AcBr₂I (110) in Cmcm, #63 (8.9 Å film) was studied in HSE, where its calculated band gap equals 3.86 eV.
The (101) surface of WPt5Zn4 in P4/mmm (5.5 Å film) was studied in HSE03, where its calculated band gap equals 0.00 eV.
Within r2SCAN+D3(BJ), a sheet of Ni2SnTe2 in P63/mmc (3 layers) is found to have a calculated band gap of 0.00 eV.
Ta₂NbCo₂Cu in I4/mmm, #139 was studied in r²SCAN, where its calculated band gap equals 0.00 eV.
cobalt ditelluride (100) in C2/m, #12 (9.6 Å film) was studied in GGA-PBEsol, where its calculated band gap equals 0.00 eV. Measurements on bulk CoTe2 (Pnnm) find a band gap of 0 eV (a metal, no gap).
Au4Ag4Sn in I4/mmm was studied in GGA-PBEsol, where its calculated band gap equals 0.00 eV.
Within GGA-PBEsol, a nanosheet of ZrP₂O₆F₂ in P3̄m1, #164 (2 layers) is found to have a calculated band gap of 3.94 eV.
magnesium metavanadate (001) in C2/c, #15 (8.1 Å film) was studied in HSE, where its calculated band gap equals 4.56 eV.
Within HSE, RuSeTe (001) in P2₁3, #198 (9.2 Å film) is found to have a calculated band gap of 1.29 eV.
SrSn₂Te₃ (010) in C2/m, #12 (6.8 Å film) was studied in GGA-PBEsol, where its calculated band gap equals 0.00 eV.
La₂InGe in Amm2, #38 was studied in SOGGA, where its calculated band gap equals 0.00 eV.
Ca₄AlSn₃ (101) in I4/mcm, #140 (5.3 Å film) was studied in LDA, where its calculated band gap equals 0.00 eV.
Within HSE03, Hf₈NbC₆ in C2/m, #12 is found to have a calculated band gap of 0.00 eV.
Within TASK, Ca₄Bi₄O₈IBr₃ in Cm, #8 is found to have a calculated band gap of 4.66 eV.
Within LDA, CrIrAl₂ (110) in Fm3̄m, #225 (4.2 Å film) is found to have a calculated band gap of 0.00 eV.
A film with its surfaces parallel to the (001) planes of MoCo₂ (about 8 Å thick ({0001} on the underlying hexagonal axes), with Ru for the outermost Co) was studied in HISS, where its calculated band gap equals 0.00 eV.